First-principles data

antimony selenide [P21/c, monoclinic], freestanding sheet, 1 layer by TM => harmonic average of the effective mass of holes over crystal directions 0.408 m₀
MgHgTe2 [I-42d, tetragonal] by rVV10 => harmonic average of the effective mass of holes over crystal directions 0.173 m₀
2H-tungsten diselenide by r2SCAN+D3(BJ) => harmonic average of the effective mass of holes over crystal directions 0.811 m₀; vs measured: WSe2 (1H monolayer, P63/mmc): hole mass 0.42 m_e (monolayer, doped, scanning SET compressibility)
BaCaZnP2 [Cmc21, orthorhombic] by optB86b-vdW+U => harmonic average of the effective mass of holes over crystal directions 0.355 m₀
Rb5TlCl2Br4 [Cm, monoclinic] by DFT-PBEsol (remark: doubtful) => harmonic average of the effective mass of holes over crystal directions 6.562 m₀
Cu2Al2SeTe3 [Cm] by DFT-PBEsol (remark: doubtful: the gap is so narrow that the bands may be inverted) => harmonic average of the effective mass of holes over crystal directions 0.461 m₀
Na2ScO6I [R-3, rhombohedral] by DFT-r2SCAN (remark: doubtful) => harmonic average of the effective mass of holes over crystal directions 3.301 m₀
KNa2YBr5Cl [P1, triclinic] by vdW-DF-C09 (remark: doubtful) => harmonic average of the effective mass of holes over crystal directions 6.401 m₀
Rb2MgCdF6 [Fm-3m, cubic] by HSE12s (remark: doubtful) => harmonic average of the effective mass of holes over crystal directions 5.736 m₀
Nb3VO10 [Pm, monoclinic] by SOGGA => harmonic average of the effective mass of holes over crystal directions 2.180 m₀
SnSi5N8 [F-43m] by AM05 => harmonic average of the effective mass of holes over crystal directions 0.870 m₀, ΔH_mix relative to Si3N4 (Fd-3m) and Sn3N4 (Fd-3m) 80.42 meV atom⁻¹
SrCaGeS4 [Fdd2, orthorhombic] by DFT-r2SCAN => harmonic average of the effective mass of holes over crystal directions 0.901 m₀, ΔH_mix relative to Ca2GeS4 (Fddd) and Sr2GeS4 (Fddd) -1.066 meV atom⁻¹